Computed values

## D022 NbAl3
DFT-PBE results
mean density of states in a window of roughly ±0.4 eV centred on E_F: 0.155 states/eV per atom

## TaCoSb (F-43m), neutral Ta interstitial, 24-atom cell, from the pure elements
DFT-r2SCAN results
remark: doubtful: it includes the strain energy of another functional's geometry
energy of formation: 1.59 eV

## TiPS3 (R-3)
optB86b-vdW results
remark: doubtful
near-E_F spin polarization: 29.59 %
maximum local spin moment: 0.324 Bohr magnetons

## Sc2YInAl2N6 (P1)
DFT-PBEsol results
remark: doubtful: it includes the strain energy of another functional's geometry
formation energy referenced to the Cc phases of ScInAlN3 and ScYAlN3: 5.749 meV/atom

## ZrSnS4 (P2/m), free-standing 2D crystal, 1 layer
PBE+D3(BJ) results
energy of cleavage: 0.35 J/m^2

## In2NSb (R3m), (11-20) slab, 7.8 Å film
DFT-PBEsol results
electron work function: 4.21 eV

## MoO3-II, free-standing 2D crystal, 3 layers
PBE0@PBE results
CBM depth below vacuum: 5.97 eV
experiment: MoO3 (Pnma): electron affinity = 6.4 eV

## WMoN2 (I4mm)
PET-OMat-S (machine-learned potential) results
remark: without LO-TO splitting
maximum zone-center phonon frequency (no LO-TO splitting): 552 cm^-1

## NaAg2SbS4 (I-42m), (100) surface, 9.1 Å film
DFT (LDA) results
CBM depth below vacuum: 4.53 eV

## Ti5NbN6 (C2/m), (100) slab, 9.0 Å film
DFT-PBE results
electron work function: 2.91 eV

## SrCa3Mg8 (P3m1), Y(Ca) (next to 1 Ca, 12 Mg and 3 Sr), 1 in 9
DFT-PBE results
lattice parameter along the a axis: 6.296 Å
lattice parameter c: 10.07 Å
average nearest-neighbor distance at the 16-coordinate dopant site: 3.678 Å
volumetric strain based on volume per atom: -0.809 %

## Bi2O2Se (I4/mmm), (101) slab, 7.4 Å film
optB88-vdW results
IP: 4.85 eV
experiment: Bi2O2Se (I4/mmm): ionisation energy = 5.1 eV (n-type, valence band level)

## m-HfO2, (001) slab, 10.5 Å film
DFT-PBE results
CBM depth below vacuum: 2.89 eV
experiment: HfO2 (phase not stated): electron affinity = 2.5 eV

## Ga3P2Sb (P3m1), (11-20) slab, 4.0 Å film
DFT-PBEsol results
surface energy γ: 0.51 J/m^2

## In4Se3S (Pmn21), free-standing 2D crystal, 2 layers
RPBE+D3 results
remark: doubtful
CBM depth below vacuum: 4.33 eV

## AgAsO3 (R-3c)
DFT-PBEsol results
average volume per atom: 14.4 A^3/atom
experiment: AgAsO3 (Pca21): volume = 13.57 Å³/atom (diffraction)